formula  space group  system  method  remark  volume [Å³ per atom]  measured
ilmenite-type MnSnO3  -  -  SevenNet-0 (machine-learned potential)  -  12.6  volume = 12.02 Å³/atom (diffraction)
BaCaRe2H18  P-3m1, no. 164  -  PET-OMat-S (machine-learned potential)  -  9.5  -
Mo2SSe3  P3m1, no. 156  -  GFN1-xTB (tight binding)  doubtful: it relaxed to a cell whose proportions differ from the given one's by over 8%  19.6  -
KIrMnAs2  I-4m2  -  PET-OMat-S (machine-learned potential)  -  21.6  -
GaAlAs2  P3m1, no. 156  -1% biaxial strain in the (0001) plane  SevenNet-0+D3(BJ) (machine-learned potential)  -  22.6  -
Cd3S2Se  Cm, no. 8  -2.25% biaxial strain in the (100) plane  LDA  -  25.0  -
HfSSe  P3m1, no. 156  -  LDA  -  21.9  -
Sn3SiGe5C9  P31m  -  SevenNet-0 (machine-learned potential)  -  13.5  -
wurtzite-stannite MgCu2SiSe4  -  -  PBEsol  -  21.6  volume = 21.98 Å³/atom (293 K, diffraction)
Ga2NP  P3m1, no. 156  -  rev-vdW-DF2  -  15.9  -
Ba3Sn3SiGe2  R32, no. 155  -  SCAN  -  31.9  -
ZrGeO4  I41/a, no. 88  -  SevenNet-l3i5 (machine-learned potential)  -  10.8  volume = 10.41 Å³/atom (diffraction)
Y3Ag2HgMg3  Amm2, no. 38  -  r2SCAN  -  23.6  -
NiPSe3  R3  -1.5% biaxial strain in the (0001) plane  r2SCAN+rVV10  -  21.0  -
InAlP2  F-43m, no. 216  -  PET-OMAD-S (machine-learned potential)  -  22.8  -
TaNbN2  Imm2, no. 44  -  vdW-DF-cx  -  10.7  -
ZrCo6Ge6  P6/mmm, no. 191  -  r2SCAN  -  12.9  volume = 13.32 Å³/atom (diffraction)
WMo3Se8  Pmm2, no. 25  -0.75% biaxial strain in the (010) plane  rev-vdW-DF2  -  20.3  -
Hf3ZrS6Se2  Pm, no. 6  +3% biaxial strain in the (001) plane  PET-MAD-S 1.6+D3(BJ) (machine-learned potential)  -  24.1  -
AlGa3Sb4  Cm, no. 8  -  LDA  -  28.0  -
CsCdI2Br  Fmmm, no. 69  -  PBE+SOC  -  40.7  -
Pd2Au  Cmcm, no. 63  at 4 GPa  optB88-vdW  -  15.9  -
3R-WS2  R3m, no. 160  -  r2SCAN+rVV10  -  18.1  volume = 17.74 Å³/atom (diffraction)
PdNi3GeSi3  Pm, no. 6  -  PBEsol  -  12.8  -
Ga2AsSb  Pmn21, no. 31  -  PBEsol  -  25.5  -
NbP  P-6m2, no. 187  -  revPBE  -  16.2  -
PbGa2O4  Cc, no. 9  -  LDA  -  14.6  PbGa2O4 (P1): volume = 15.07 Å³/atom (diffraction)
TiIr3Si3Ge  Pm, no. 6  -  PBE  -  15.3  -
delta-WN  -  -  LDA  -  10.0  volume = 10.23 Å³/atom (diffraction)
Zn2STe  P3m1, no. 156  P3m1 order with 12% unlike pairs  Stillinger-Weber (force field)  -  24.0  -
cubic CsO4Cl  F-43m, no. 216  +1% uniaxial strain along [110]  MACE-MPA-0+D3(BJ) (machine-learned potential)  -  21.1  unstrained CsO4Cl (F-43m): volume = 21.01 Å³/atom (diffraction)
Sn2BiTaO6  R-3, no. 148  -  LAK  -  15.5  -